* PtS$_4$Zr [P2/m, monoclinic], -0.5% uniaxial strain along [001]: GW (G₀W₀@HSE06) calculated smallest direct gap 2.152 eV
* lead titanate (PbTiO$_3$) [Amm2, orthorhombic]: DFT (r2SCAN) electron effective mass 0.90 m_e
* C6H6O7 [P212121], at 2 GPa: DD-r2SCANH calculated smallest direct gap 8.725 eV
* MnH2 [I4/mmm]: DFT-PBEsol (remark: not the ground state; doubtful) magnetocrystalline anisotropy (positive for an easy axis) -0.158 meV/atom, magnetocrystalline anisotropy per volume (positive for an easy axis) -4.455 MJ/m³
* YV2Co2 [I4/mmm]: MACE-MPA-0 (machine-learned potential) (remark: doubtful: it relaxed to a cell whose proportions differ from the given one's by over 8%) elastic constant C44 41.02 GPa, Poisson's ratio (Hill average) 0.331, longitudinal speed of sound in a polycrystal 4.297 km/s, transverse speed of sound in a polycrystal 2.162 km/s, elastic Debye temperature 288.1 K
* Fe5Ga [P4/mmm]: DFT (LDA) magnetic moment 1.93 μB/atom
* CrGa [Pm$\bar{3}$m, cubic], -0.8% uniaxial strain along [111]: PBEsol+DMFT largest lasting moment of a d shell in the paramagnet 2.827 μB, largest instantaneous moment of a d shell 3.262 μB
* zinc telluride (ZnTe) [P6$_4$22, hexagonal]: SevenNet-l3i5 (machine-learned potential) elastic constant C44 20.10 GPa, Poisson's ratio (Hill average) 0.325, longitudinal speed of sound in a polycrystal 3.542 km/s, transverse speed of sound in a polycrystal 1.805 km/s, elastic Debye temperature 201.6 K [expt.: ZnTe (F-43m): Poisson's ratio 0.3 (isotropic average of measured elastic constants), longitudinal speed of sound 3.8 km/s (298 K); ZnTe (zincblende, F-43m): Debye temperature 223 K (from elastic constants, low-temperature limit)]